{"compound": "In4Te2SeS", "space_group": "R3m, No. 160", "system": "+2.25% biaxial strain parallel to (0001)", "method": "rVV10", "total energy per atom referenced to zero strain [meV atom⁻¹]": 5.538, "mean biaxial stress (tension positive) [GPa]": 1.145}
{"compound": "cubic perovskite BaVO3", "method": "HSE", "net spin moment [μB per atom]": 0.20}
{"compound": "silver hexafluoroantimonate", "space_group": "Fm-3m, No. 225", "method": "SCAN", "remark": "doubtful: it includes the strain energy of another functional's geometry", "formation energy from the elements [eV per atom]": -2.16}
{"compound": "C5H5ClIN", "space_group": "P21/m, No. 11", "system": "-0.75% [001] uniaxial strain", "method": "r2SCAN+D3(BJ)", "atomic volume [Å^3/atom]": 13.9, "experiment": "unstrained C5H5ClIN (P21/m): volume = 14.63 Å³/atom (295 K, diffraction)"}
{"compound": "Ag2HgSnS3Se", "space_group": "P1, No. 1", "method": "HSE", "remark": "doubtful: it includes the strain energy of another functional's geometry", "energy per atom referenced to the Cm atomic arrangement [meV atom⁻¹]": -5.987}
{"compound": "InAl3NSb3", "space_group": "Pmm2, No. 25", "method": "SOGGA11", "electronic DOS in a window of about ±0.2 eV centered on the Fermi energy [states/eV per atom]": 0.169}
{"compound": "Pb2CdSnS4", "space_group": "R-3m, No. 166", "method": "PET-OMAD-S (machine-learned potential)", "atomic volume [Å^3/atom]": 23.6}
{"compound": "TiCr5Ga2", "space_group": "P-4m2, No. 115", "method": "GGA-PBEsol", "atomic volume [Å^3/atom]": 12.3}
{"compound": "InSnBi", "space_group": "I4mm", "method": "r²SCAN", "electronic DOS in a window of about ±0.2 eV centered on the Fermi energy [states/eV per atom]": 0.511, "average band velocity magnitude at E_F [10⁵ m/s]": 10.63}
{"compound": "MnCo4In3", "space_group": "R-3m, No. 166", "system": "+0.5% biaxial strain parallel to (0001)", "method": "r²SCAN", "electronic DOS in a window of about ±0.2 eV centered on the Fermi energy [states/eV per atom]": 0.891, "spin polarization ratio near the Fermi energy [%]": -50.03, "largest local spin magnetic moment μ_spin [μB]": 3.667}
{"compound": "K2AgAuSe2", "space_group": "P-6m2, No. 187", "method": "GGA-PBEsol", "atomic volume [Å^3/atom]": 26.7}
{"compound": "AuBi", "space_group": "P63/mmc, No. 194", "method": "r²SCAN", "atomic volume [Å^3/atom]": 25.6}
{"compound": "FeCo2PtN", "space_group": "P4/mmm, No. 123", "method": "rMS-RPBEl", "net spin moment [μB per atom]": 1.26}
{"compound": "Si2C3", "space_group": "C2/m", "method": "GGA-PBEsol", "hole conductivity effective mass (directional harmonic mean) [m_0]": 0.412}
{"compound": "Pt5S", "space_group": "C2/m, No. 12", "method": "r²SCAN", "remark": "without LO-TO splitting", "highest phonon wavenumber at q = 0 (without LO–TO splitting) [cm-1]": 412}
{"compound": "PbReF6", "space_group": "R-3, No. 148", "method": "PBEsol+SOC", "largest local spin magnetic moment μ_spin [μB]": 2.348, "largest absolute orbital contribution to an atom's magnetic moment [μB]": 0.149}
{"compound": "Ti3Nb3Ge2Si", "space_group": "P-62m", "method": "GGA-PBEsol", "electronic DOS in a window of about ±0.2 eV centered on the Fermi energy [states/eV per atom]": 0.801}
{"compound": "RbInBiH", "space_group": "P3m1, No. 156", "method": "HSE", "calculated direct gap E_g,dir [eV]": 0.506}
{"compound": "MgCo4Zn3", "space_group": "P4/mmm, No. 123", "method": "r²SCAN", "calculated energy band gap [eV]": 0.00}
{"compound": "Mn6NiBi2", "space_group": "P-62m, No. 189", "method": "HSE", "formation energy from the elements [eV per atom]": -0.06}
{"compound": "TiSnPtS6", "space_group": "P3m1, No. 156", "method": "DFT-LDA", "remark": "doubtful: the gap is so narrow that the bands may be inverted", "average electron effective mass [m_0]": 0.83}
{"compound": "Pd7Au", "space_group": "Fm-3m", "method": "GFN1-xTB (tight binding)", "atomic volume [Å^3/atom]": 16.2}
{"compound": "NaBrF2", "space_group": "R-3m, No. 166", "system": "-3.6% biaxial strain parallel to (0001)", "method": "HSE", "atomic volume [Å^3/atom]": 17.5}
{"compound": "LuCu6N8", "space_group": "Fm-3m", "method": "PBEsol+SOC", "remark": "doubtful: the run may have ended in a false, metastable or unconverged electronic or spin state", "electronic DOS in a window of about ±0.4 eV centered on the Fermi energy [states/eV per atom]": 0.613, "largest local spin magnetic moment μ_spin [μB]": 0.000}